Q: What does r²SCAN give for monoclinic AuPd3S4 (space group P2/m, No. 10)?
A: The shear modulus is 15 GPa and the tensile modulus is 44 GPa.

Task: estimate the r²SCAN result for a (211)-oriented orthorhombic AlMnZr surface (space group Imma, No. 74).
Answer: γ_surf 1.80 J/m2

Q: What does HSE06+D3 give for rhombohedral Bi3InS6 (space group R3m, No. 160)?
A: The magnetization M is 0.00 μB/atom.

Task: estimate the r2SCAN+U result for Cs3TiMo2(SO4)6 (space group P-1) (remark: the magnetic order is undecided).
Answer: largest site-resolved magnetic moment 1.80 μB, volume magnetization μ_0M 0.14 T and energy change from FM to the most stable non-FM ordering 0.0 meV per magnetic atom

Experimentally, MgPt3 (P4/mmm) has a volume of 14.00 Å³/atom (diffraction).
Task: estimate the r²SCAN result for MgPt3 (space group P63/mmc).
Answer: cell volume per atom 15.2 Å³/atom

Task: estimate the r²SCAN result for a (11-20)-oriented rhombohedral Co8Si3V12Zn surface (space group R-3m, No. 166).
Answer: γ_surf 2.52 J/m2

Task: estimate the r2SCAN+rVV10 result for cubic GeIn4Te4 (space group I-43m, No. 217).
Answer: calculated band-gap energy 1.20 eV

Q: What does r²SCAN give for a (001)-oriented tetragonal Fe12GeSi8Te3 surface (space group P4mm, No. 99)?
A: The γ_surf is 0.09 J/m2.

Q: What does G0W0 from r2SCAN give for orthorhombic indium monosulfide (space group Pnnm, No. 58) (start: r²SCAN)?
A: The energy difference between the lowest direct and fundamental quasiparticle gaps (G₀W₀, r²SCAN starting point) is 0.31 eV.

Task: estimate the GGA-PBEsol result for rhombohedral strontium orthoborate (space group R-3c, No. 167).
Answer: magnetization M 0.00 μB/atom

Task: estimate the HSE result for tetragonal ordered Hg0.5Zn0.5SnP2 (space group I-4, No. 82).
Answer: calculated minimum direct band gap 1.09 eV

Q: What does r2SCAN+rVV10 give for monoclinic FHfO3Sc (space group P2_1/c, No. 14)?
A: The mass density is 7.08 g/cm³, the decomposition energy ΔE_d (compound minus competing phases) is 2 meV/atom and the E_coh is 7.38 eV/atom.

Measurements on VO2 (P21/c) find a work function of 4.81 eV.
Task: estimate the r²SCAN result for the (110) surface plane of vanadium dioxide(B).
Answer: E_vac − E_F 5.14 eV

Q: What does r²SCAN give for monoclinic I4MgSn (space group P2/m, No. 10)?
A: The calculated minimum direct band gap is 2.77 eV.

Task: estimate the r2SCAN+rVV10 result for a (101)-oriented tetragonal BeCdTe2 surface (space group P4_12_12, No. 92).
Answer: γ_surf 0.40 J/m2

Task: estimate the HSE result for triclinic CrNi3O12Se2 (space group P-1, No. 2).
Answer: calculated band-gap energy 3.42 eV